{"compound": "r-boron nitride", "space_group": "No. 160", "system": "nanosheet, 4-layer-thick film", "method": "HSE06", "calculated bandgap energy [eV]": 5.36, "observed": "BN (R3m): optical gap = 6.15 eV (film, 1 layer, 4 K, deep-UV reflectance contrast)"}
{"compound": "SnSiGe2", "space_group": "P3m1", "system": "(11-20) surface, 8.2 Å film, hydrogen-capped", "method": "optB88-vdW", "remark": "doubtful: it includes the strain energy of another functional's geometry", "surface formation energy with respect to the bulk and H₂ molecules [J/m2]": 0.298}
{"compound": "scheelite-type CaZnF₄", "method": "HSE06@PBE", "calculated bandgap energy [eV]": 7.46}
{"compound": "zincblende Si₀.₅Ge₀.₅", "system": "cobalt-on-silicon substitution, 1-in-16 replacement", "method": "PBE", "total spin magnetic moment of the cell [μ_B]": 1, "maximum local spin moment [μ_B]": 0.688}
{"compound": "ordered WS₁.₅Se₀.₅", "space_group": "No. 8", "system": "nanosheet, 2-layer-thick film", "method": "PBE+D3(BJ)", "average distance from each atom to its closest neighbor [angstrom]": 2.428, "vertical distance between the top and bottom atoms [angstrom]": 9.470, "average interlayer spacing [angstrom]": 6.160}
{"compound": "TiSeS", "space_group": "No. 164", "system": "neutral sulfur-site vacancy, supercell size: 24 atoms, reference: pure elements", "method": "optB88-vdW", "remark": "doubtful: it includes the strain energy of another functional's geometry", "ΔEf [eV]": 3.28}
{"compound": "PdNiSi₂", "space_group": "No. 31", "system": "(100) slab, 10.2 Å thick layer", "method": "PBE", "remark": "doubtful: it includes the strain energy of another functional's geometry", "specific surface energy [J/m2]": 1.53}
{"compound": "tin disulfide (SnS₂)", "space_group": "No. 122", "system": "(110) slab, 10.2 Å thick layer", "method": "PBEsol", "average distance from each atom to its closest neighbor [angstrom]": 2.354, "slab thickness between the outermost nuclei [angstrom]": 9.586, "shortest interatomic contact [angstrom]": 2.212}
{"compound": "SnGe2N4", "space_group": "P21/m", "method": "MACE-MPA-0+D3(BJ) (machine-learned potential)", "elastic-constant Debye temperature TD [K]": 410.4}
{"compound": "thenardite (sodium sulfate)", "space_group": "No. 70", "system": "nitrogen-on-oxygen substitution, 1-in-16 replacement", "method": "PBEsol", "total spin magnetic moment of the cell [μ_B]": 1, "maximum local spin moment [μ_B]": 0.414}
{"compound": "O3-lithium cobalt oxide", "method": "RPBE", "average volume per atom [A^3/atom]": 8.5, "observed": "volume = 8.06 Å³/atom (diffraction)"}
{"compound": "LaZnPO", "space_group": "No. 129", "system": "with -2.4% equibiaxial strain parallel to (001) in the ordered crystal's frame", "method": "optB86b-vdW", "calculated widest DOS gap near the Fermi level EF [eV]": 0.756, "calculated E_gap (HOMO-LUMO) [eV]": 0.756, "observed": "unstrained LaZnPO (P4/nmm): band gap = 1.5 eV (approximate)"}
{"compound": "CoNiGeSi", "space_group": "Pmc21", "system": "(010) surface, 11.6 Å film", "method": "r²SCAN", "specific surface energy [J/m2]": 2.15}
{"compound": "bismuth selenoiodide (BiSeI)", "space_group": "No. 62", "system": "(010) slab, 6.3 Å thick layer", "method": "PBE", "CBM depth below vacuum [eV]": 4.08, "observed": "BiSeI (Pnma): electron affinity = 4.1 eV (film, UPS ionisation energy minus the measured optical gap)"}
{"compound": "ordered Ge₀.₇Si₀.₃", "space_group": "No. 44", "system": "neutral silicon-site vacancy (next to 2 Ge and 2 Si), 30-atom supercell", "method": "PBEsol", "average outward displacement of the defect's nearest neighbors [angstrom]": -0.482, "maximum host-atom displacement [angstrom]": 0.612}
{"compound": "tantalum tetratelluride (TaTe₄)", "space_group": "No. 124", "method": "PBE", "density [g/cm³]": 7.527, "average distance from each atom to its closest neighbor [angstrom]": 2.900, "lattice parameter along the a axis [angstrom]": 6.637, "c [angstrom]": 6.925, "average bond length from Ta to its 8 closest atoms [angstrom]": 2.900, "observed": "a = 6.51, c = 6.81 Å (powder X-ray diffraction)"}
{"compound": "tin monoxide (SnO)", "space_group": "No. 31", "system": "nanosheet, 2-layer-thick film", "method": "LDA", "CBM depth below vacuum [eV]": 3.40, "observed": "SnO (P4/nmm): electron affinity = 3.8 eV (printed film about 4 nm thick, UPS)"}
{"compound": "Ti3V2Si3", "space_group": "P63/mcm", "system": "Mn substituting for V, 1 in 8", "method": "LDA", "lattice parameter along the a axis [angstrom]": 7.202, "c [angstrom]": 4.832, "average of the 8 shortest interatomic distances from the doping site [angstrom]": 2.451, "change in average atomic volume [%]": -0.982}
{"compound": "TaSi₃C₄", "space_group": "No. 215", "method": "PBE", "remark": "doubtful", "DOS near EF (about ±0.4 eV) [states/eV per atom]": 0.386}
{"compound": "L12 Pd₃Fe", "system": "(111) slab, 11.2 Å thick layer", "method": "LDA", "remark": "doubtful", "total magnetic moment per atom [μB/atom]": 1.04}
{"compound": "phenacite-type germanium nitride", "method": "HSE06", "calculated widest DOS gap near the Fermi level EF [eV]": 3.701, "calculated E_gap (HOMO-LUMO) [eV]": 3.701}
{"compound": "TaGeSi", "space_group": "No. 153", "system": "(0001) slab, 8.9 Å thick layer", "method": "PBE", "specific surface energy [J/m2]": 2.00}
{"compound": "LiRh", "space_group": "P-6m2", "system": "(11-20) surface, 7.9 Å film", "method": "PBEsol", "work function [eV]": 3.50}
{"compound": "SrMgScCd", "space_group": "No. 99", "method": "SevenNet-l3i5 (machine-learned potential)", "remark": "without LO-TO splitting", "highest-frequency Γ mode without LO–TO splitting [1/cm]": 177}